First-principles data

MoN2F4 [P-1, No. 2], +0.8% strain applied along the [100] axis by rVV10 → atomic volume 16.1 Å3/atom
SiC [Imm2, No. 44], (001) in-plane biaxial strain of +1.5% by DFT (LDA) → atomic volume 11.4 Å3/atom; vs experiment: unstrained SiC (R3m): volume = 10.33 Å³/atom (diffraction)
Zr3VRu4 [Im-3m, No. 229] by HISS → atomic volume 16.3 Å3/atom
Zr2TiAu [P4/mmm, No. 123] by AM05 → atomic volume 19.3 Å3/atom